Simulation summary

r2SCAN shifted to the HSE06 gap+SOC predicts that BiAlO₃ [Pnma, orthorhombic] has a na(589 nm) of 2.63, a real part of the refractive index for E ∥ b at 589 nm of 2.68 and a c-axis refractive index at 589 nm of 2.67.
r2SCAN+U predicts that Mn₇(PO₄)₆ [P1̄, triclinic] has an electron m* at 4° relative to the a axis of 0.95 m_0, an electron mass 17° off the ab-plane normal of 3.3 m_0 and a me* at 2° from the (010) plane normal of 37 m_0.
r2SCAN+U gives CuNiGaF₆ [P3̄1c, trigonal] a net magnetization of 0.0 μB/atom.
DFT-r2SCAN predicts that BaPdCu5P2 [P4/mmm] has a modulus of rigidity of 25.5 GPa, an E-modulus of 69.0 GPa, a Poisson's ratio (μ) of 0.36, a theoretical density of 6.94 g/cm3, a hydrostatic bulk modulus of 79.5 GPa and a universal anisotropy index A^U of 5.6.
DFT-r2SCAN predicts that Ba₂ZnGa₂ [Immm, orthorhombic] has an ωp of 2.95 eV, a root-mean-square Fermi velocity of 4.28 ×10⁵ m/s, a ρ0 × λ of 26.5 ×10⁻¹⁶ Ω m², a smallest principal plasma frequency of 1.02 eV, a Drude plasma energy (maximum over directions) of 4.10 eV and a figure of merit ρλ along the optimal transport axis of 15.3 ×10⁻¹⁶ Ω m².
r2SCAN shifted to the HSE06 gap predicts that CuGaTeS [I2₁2₁2₁, orthorhombic] has a long-wavelength limit of the optical refractive index n∞ of 2.94, a high-frequency dielectric constant ε∞ of 8.67, a 589 nm refractive index of 3.36, a static electronic birefringence of 0.038, a refractive-index anisotropy at 589 nm of 0.048 and a direct absorption onset at α = 1 μm⁻¹ of 1.42 eV.
r2SCAN+U predicts that rhodochrosite (MnCO3) [R-3c] has a hydrostatic pressure coefficient of the energy gap of -37.1 meV/GPa, a theoretical volume deformation potential of the band gap aV of 3.90 eV, a theoretical direct-gap volume deformation potential aV of 5.70 eV, a relative change in magnetic moment per unit volumetric strain, (dM/M)/(dV/V) of 0.08 and a hydrostatic bulk modulus of 105 GPa. Experiment gives it a bulk modulus of 108 GPa (compression equation of state).
DFT-r2SCAN gives Ca₅InGa₂ [I4/mcm, tetragonal] an elastic tensor component C11 of 49.5 GPa, an elastic tensor component C12 of 27.0 GPa, an elastic tensor component C13 of 22.6 GPa, an elastic tensor component C33 of 47.4 GPa, an elastic tensor component C44 of 26.0 GPa and an elastic tensor component C66 of 34.4 GPa.
r2SCAN+SOC predicts that NaLu(SeO4)2 [C2/m] has a valence-band spin-splitting energy of 0.00 meV, a spin-splitting parameter α of the valence band of 0.00 eV Å, a conduction band spin-splitting energy of 0.00 meV and a CB spin-splitting coefficient α of 0.00 eV Å.
r2SCAN+rVV10 shifted to the HSE06 gap gives RbAgCu₂Br₄ [I222, orthorhombic] a na(589 nm) of 1.99, a real part of the refractive index for E ∥ b at 589 nm of 1.94 and a c-axis refractive index at 589 nm of 1.93.
DFT-r2SCAN gives Pu₂Cl₃F₂ [C2/m, monoclinic] a me* of 11.00 m_0.
r2SCAN+U predicts that Sr₆MgW₄O₁₈ [P1, triclinic] has a net magnetization of 0.0 μB/atom.